Simulation summary

formula & space group & theory & volume [Å³ per atom] & experimental value \\
\hline
osmium sesquisilicide & Pbcn & OFR2 & 14 & volume = 13.74 Å³/atom (diffraction) \\
B2 HfRu & - & AM05 & 16 & volume = 16.90 Å³/atom (diffraction) \\
NbS2Cl2 & C2/m & optB86b-vdW & 22 & volume = 21.75 Å³/atom (diffraction) \\
hexagonal Laves phase CaMg$_2$ & - & vdW-DF2 & 28 & volume = 28.74 Å³/atom (293 K, diffraction) \\
α-SnO & P4/nmm & MACE-MPA-0 (a learned potential that was trained on PBE), at its own relaxed structure and not DFT's & 19 & volume = 18.13 Å³/atom (296 K, diffraction) \\
Sr$_3$Cu$_2$Sc$_2$O$_5$S$_2$ & I4/mmm & HSE06+D3 & 15 & volume = 15.42 Å³/atom (diffraction) \\
europium orthophosphate & P2$_1$/c & r2SCANh & 12 & volume = 11.73 Å³/atom (diffraction) \\
Na2Be4(B2O5)(BO3)2 & P1 & BEEF-vdW & 10 & - \\
cubic lanthanum(III) oxide & - & vdW-DF-cx & 18 & volume = 18.62 Å³/atom (diffraction) \\
gamma-trigermanium tetranitride & Fd-3m & revPBE+D3 & 10 & - \\
gurimite (barium orthovanadate) & - & PBEsol & 15 & volume = 15.88 Å³/atom (diffraction) \\
zirconium dodecaboride & Fm-3m & r2SCAN, at 300 K with vibrations & 8 & volume = 7.82 Å³/atom (293 K, diffraction) \\